At the r2SCAN level, MgBiSiS4 in P4/nnc, #126 (remark: without LO-TO splitting) shows a highest optical phonon frequency at Γ of 551 cm^-1.

At the Boltzmann equation in r2SCAN level, BiY3O6 in R-3, #148 shows a ratio of coherence conductivity κ_c to total lattice thermal conductivity κ_L at room temperature (BTE with the r2SCAN functional) of 21.11 %, a κ_L anisotropy (max/min) at room temperature from the r²SCAN phonon BTE of 1.08, a lattice thermal conductivity along the least conductive direction at room temperature (BTE, r2SCAN) of 3.08 W/(m·K), a mean phonon Γ/ω at room temperature (r2SCAN BTE) of 3.89 % and a mean phonon thermal conductivity at room temperature calculated with the r2SCAN functional of 3.16 W/(m·K).

At the PBEsol level, Pt2HgO6 in Pnnm, #58 shows an incompressibility of 171 GPa.

According to r2SCAN+U, Ba6Sr4Mg2Ga2OsTa2W3O30 in Immm has a volume of 13 Å^3/atom.

At the r2SCAN level, Ca2LiGe6 in Amm2, #38 shows a net magnetic moment μ of 0.0 Bohr magnetons per atom.

At the r2SCAN level, LiAl5 in Cmcm shows a mean interband contribution to Im ε between 800 and 2500 nm of 109.3, a mean absorption cross section per unit volume of a small sphere in water at wavelengths from 700 to 1350 nm of 1.1 μm² per μm³ and a mean absorption cross section per unit volume of a small sphere in water at wavelengths from 400 to 700 nm of 3.6 μm² per μm³.

According to r2SCAN+rVV10, a (0001)-oriented Ba3P surface in R-3m, #166 has a γ_surf of 0.3 J/m².

At the r2SCAN+U level, Cs3GaO3 in C2/m shows a volume of 23 Å^3/atom.

At the r2SCAN level, bismuth vanadate in P2_1/c, #14 shows a volume of 12 Å^3/atom. In experiments on BiVO4 (Pbcn), the volume is 13.46 Å³/atom (diffraction).

According to HSE06, ordered W0.5Mo0.5S2 in P-6m2, #187 has a computed VBM–CBM gap of 1.4 eV. Measurements on W0.5Mo0.5S2 (alloy, P63/mmc) find a band gap of 1.4 eV (photoluminescence at ambient conditions).

According to r2SCAN, a (100)-oriented Mo6NbN4 surface in C2/m, #12 has a γ_surf of 2.0 J/m².

According to r2SCAN, Er4Co3B16 in Pmm2 (remark: 4f moments left out) has a net magnetic moment μ of 0.0 Bohr magnetons per atom.